Computed values

Ta6CAs5 in Amm2, no. 38 | PET-MAD-S 1.6 (machine-learned potential) | average volume per atom: 17.1 Å^3/atom
Ti3SnO8 in P2, no. 3, +0.75% strain applied along the [100] axis | PET-OMat-S (machine-learned potential) | average volume per atom: 11.0 Å^3/atom
Ta4Os in I4/m | HSE06 | average volume per atom: 17.1 Å^3/atom
Ba7AlBi2O2 in I4/mmm, no. 139 | MACE-MPA-0 (machine-learned potential) | average volume per atom: 36.0 Å^3/atom
NbPd2Al in P63/mmc, no. 194 | r2SCAN | average volume per atom: 16.1 Å^3/atom
Au8Ag3 in C2/m, no. 12, (001) biaxial strain, ε = -3% | r2SCAN | average volume per atom: 17.2 Å^3/atom
Mo4AuGeC2 in P-6m2 | SevenNet-0 (machine-learned potential) | average volume per atom: 13.7 Å^3/atom
NiPd5Si3 in I-4m2, no. 119, -1% strain applied along the [100] axis | HSEsol | average volume per atom: 14.3 Å^3/atom
MgCuSSe in R3m, no. 160 | r2SCAN | average volume per atom: 21.5 Å^3/atom
Pt5Cu7 in Cm, no. 8 | r2SCAN | average volume per atom: 13.2 Å^3/atom
SiAs2O7 in P63/m, no. 176 | MACE-MPA-0 (machine-learned potential) | average volume per atom: 13.6 Å^3/atom
SrO (strontium oxide) in P63/mmc, no. 194 | LDA | average volume per atom: 16.1 Å^3/atom [experimental value: SrO (Fm-3m): volume 14.99 Å³/atom (diffraction)]
BiSeCl (bismuth selenochloride) in P21/m, no. 11 | rev-vdW-DF2 | average volume per atom: 29.9 Å^3/atom
Mg2V2O7 (magnesium pyrovanadate) in P-1, no. 2, (001) biaxial strain, ε = +1.5% | PET-OMAD-S (machine-learned potential) | average volume per atom: 12.3 Å^3/atom [experimental value: unstrained Mg2V2O7 (P-1): volume 12.13 Å³/atom (diffraction)]
InBi in P4/nmm, +1% uniaxial strain along [110] | PBEsol | average volume per atom: 29.2 Å^3/atom [experimental value: unstrained InBi (P4/nmm): volume 29.88 Å³/atom (diffraction)]
Sn2Ge3Se3Te2 in R-3m, no. 166 | PBEsol | average volume per atom: 25.1 Å^3/atom